DFT results

Task: estimate the r2SCAN meta-GGA result for Sr2HgGe [Fm-3m].
Answer: calculated lowest direct band-gap energy E_dir 0.376 eV

Task: estimate the HISS result for a thin film exposing the (100) face of BeZn2Te3 (~8 Å thick ({110} of the parent cubic lattice)).
Answer: calculated lowest direct band-gap energy E_dir 3.120 eV

Q: What does HSEsol give for LiPoO2Br [P21/m]?
A: The calculated lowest direct band-gap energy E_dir is 4.325 eV.

Task: estimate the HISS result for a thin film exposing the (101) face of Ca3W2N6 (thickness ≈ 8 Å, indices referred to the ordered cell, As substituted for the outermost N).
Answer: calculated lowest direct band-gap energy E_dir 1.432 eV

Task: estimate the HISS+SOC result for an ordered Si0.5Ge0.25Sn0.25(100) slab [P2/m] (slab thickness 20.0 Å, H-passivated).
Answer: calculated lowest direct band-gap energy E_dir 0.799 eV

Q: What does r2SCAN meta-GGA give for an ordered Mg0.4Cd0.6Se0.4Te0.6(010) slab [Imm2] (8.9 Å thick film)?
A: The calculated lowest direct band-gap energy E_dir is 2.005 eV.

Q: What does HSE06@PBE give for ordered Ga0.5Al0.5N [Cm]?
A: The calculated lowest direct band-gap energy E_dir is 4.266 eV.

Q: What does HISS give for a MgCdZnSe3(10-10) slab [P63mc] (3.6 Å thick film)?
A: The calculated lowest direct band-gap energy E_dir is 3.444 eV.

Q: What does N12-SX give for an ordered Mg0.2Cd0.8S(100) slab [I-4m2] (8.2 Å thick film)?
A: The calculated lowest direct band-gap energy E_dir is 2.968 eV.

Q: What does DFT-LDA give for a BaMgO2(010) slab [Pnma] (5.2 Å thick film)?
A: The calculated lowest direct band-gap energy E_dir is 1.997 eV.

Task: estimate the HSE06+D3(BJ) result for a nanosheet of MgV2O2F8 [C2/m] (1 layer thick).
Answer: calculated lowest direct band-gap energy E_dir 5.491 eV

In experiments on bulk HfTe5 (Cmcm), the band gap is 0.02 eV (single crystal, Arrhenius fit of resistance).
Q: What does N12-SX give for a nanosheet of HfTe5 [Cm] (1 layer thick)?
A: The calculated lowest direct band-gap energy E_dir is 1.050 eV.

When bulk LaNbO4 (monoclinic fergusonite, C2/c) is measured, the band gap is 4.35 eV (powder, UV-vis diffuse reflectance).
Task: estimate the HSE06 hybrid DFT result for a LaNbO4(010) slab [P2/c] (5.7 Å thick film).
Answer: calculated lowest direct band-gap energy E_dir 5.928 eV

Task: estimate the PBEsol+D3(BJ) result for an ordered Mg0.5Hg0.25Zn0.25S(11-20) slab [P3m1] (4.0 Å thick film).
Answer: calculated lowest direct band-gap energy E_dir 2.792 eV

Task: estimate the DFT (PBEsol) result for a Rb2NaAs(10-10) slab [P63/mmc] (9.3 Å thick film) (remark: doubtful: the gap is so narrow that the bands may be crossed or inverted).
Answer: calculated lowest direct band-gap energy E_dir 0.103 eV

Task: estimate the vdW-DF3-opt1 result for Ca3Al2O6 [I4/mmm].
Answer: calculated lowest direct band-gap energy E_dir 2.764 eV

Q: What does TPSS give for an ordered Ga0.4Al0.6As0.4Sb0.6(11-20) slab [R3m] (8.4 Å thick film)?
A: The calculated lowest direct band-gap energy E_dir is 1.304 eV.

Task: estimate the HISS result for an ordered Cd0.5Zn0.5S(010) slab [Cm] (9.8 Å thick film).
Answer: calculated lowest direct band-gap energy E_dir 3.394 eV

As measured, bulk ZrNCl (R-3m) has a smallest direct gap of 3.4 eV (at an unstated temperature, by optical absorption).
Task: estimate the TM result for a nanosheet of α-ZrNCl [Pmmn] (1 layer thick).
Answer: calculated lowest direct band-gap energy E_dir 1.952 eV

Task: estimate the HISS+SOC result for β-AgAlO2.
Answer: calculated lowest direct band-gap energy E_dir 3.396 eV

Task: estimate the r2SCAN meta-GGA result for RaI4 [P-1].
Answer: calculated lowest direct band-gap energy E_dir 1.756 eV

Task: estimate the rVV10 result for a nanosheet of NbSe2IBr [P-1] (2L).
Answer: calculated lowest direct band-gap energy E_dir 0.943 eV

Q: What does HSE06 hybrid DFT give for Zn4S3Te [R3m]?
A: The calculated lowest direct band-gap energy E_dir is 1.142 eV.

Task: estimate the DFT (PBEsol) result for a HfGeO4(001) slab [P21212] (11.0 Å thick film).
Answer: calculated lowest direct band-gap energy E_dir 1.990 eV